compound & symmetry & case & experiment & functional & result \\
\hline
zirconium titanium vanadium nitride (ZrTiVN$_{3}$) & P3m1 & (11$\bar{2}$0) biaxial strain, ε = -3% & - & DFT-PBE & DOS near E$_{F}$ (about ±0.2 eV) 0.502 states/eV per atom \\
RbWO3 & Pm-3m & - & - & DFT-PBEsol & DOS near E$_{F}$ (about ±0.2 eV) 0.205 states/eV per atom \\
MgAl2CGe & P3m1 & at 4.5 GPa & - & DFT (r2SCAN) & DOS near E$_{F}$ (about ±0.2 eV) 0.120 states/eV per atom \\
silver gallium disulfide & P$\bar{6}$m2 & - & - & PBE+D3(BJ) & DOS near E$_{F}$ (about ±0.2 eV) 0.372 states/eV per atom \\
AsGa$_{3}$NP & P3m1 & - & - & DFT-PBEsol & DOS near E$_{F}$ (about ±0.2 eV) 0.085 states/eV per atom \\
iron carbide (Fe$_{3}$C$_{2}$) & I4/mmm & - & - & DFT-PBE & DOS near E$_{F}$ (about ±0.2 eV) 0.969 states/eV per atom; spin polarisation of the electronic states near the Fermi level -43.46 %; maximum atom-resolved spin moment 2.122 Bohr magnetons \\
palladium & - & - & shear modulus 43.5 GPa (fcc), Young's modulus 121 GPa (fcc, 293 K, dynamic), C11 227.1 GPa (single crystal, 300 K), C12 176 GPa (single crystal, 300 K) & DFT-PBE & DOS near E$_{F}$ (about ±0.2 eV) 2.227 states/eV per atom; average v$_{F}$ 2.758 10⁵ m/s; shear modulus (VRH average) 42.74 GPa; modulus of elasticity (Hill average) 118.2 GPa; elastic modulus C$_{11}$ 200.3 GPa; elastic modulus C$_{12}$ 152.5 GPa \\
Hf5C2N3 & R-3m & +2.4% biaxial strain in the (0001) plane, other dimensions held & - & DFT-PBE & DOS near E$_{F}$ (about ±0.2 eV) 0.236 states/eV per atom; E$_{strained}$ − E$_{unstrained}$ 25.54 meV atom⁻¹; mean biaxial stress (tension positive) 13.54 GPa \\